Calculated properties

Q: What does HSE06@PBE give for HfGeSi2O8 (space group C2)?
A: The computed Eg^dir is 6.402 eV.

Experimentally, unstrained ZnGeN2 (Pna21) has a volume of 11.40 Å³/atom (diffraction).
Q: What does PBE give for orthorhombic zinc germanium nitride (+1.2% biaxial strain parallel to (010))?
A: The V/N is 11.9 Å³/atom.

Task: estimate the PBE result for Bi2O2Se (space group I4/mmm).
Answer: computed Eg^dir 1.311 eV

Q: What does GFN1-xTB (tight binding) give for GeSi15 (space group #38)?
A: The effective mass of electrons is 0.35 m_e.

Q: What does PBE give for Li2N2S3O3 (space group #5) (-1% strain applied along the [100] axis)?
A: The computed Eg^dir is 0.945 eV.

Q: What does PBE+D4 give for Ba4As3 (space group #220)?
A: The N(E) within ~0.4 eV of EF is 0.662 states/eV per atom.

Task: estimate the PBEsol result for a 2D form of SnSiS2Se2 (remark: doubtful: the gap is so narrow that the bands may be crossed or inverted).
Answer: computed band-gap energy 0.11 eV

Q: What does PBE give for BaSrZrTiO6 (space group #25) (uniaxial strain ∥ [001]: +1.5%, transverse dimensions constant)?
A: The mean nearest-neighbour distance is 2.125 Å, the distance from barium to the closest atom in its first coordination shell is 2.856 Å and the longest Ba bond length in the first coordination shell is 3.078 Å.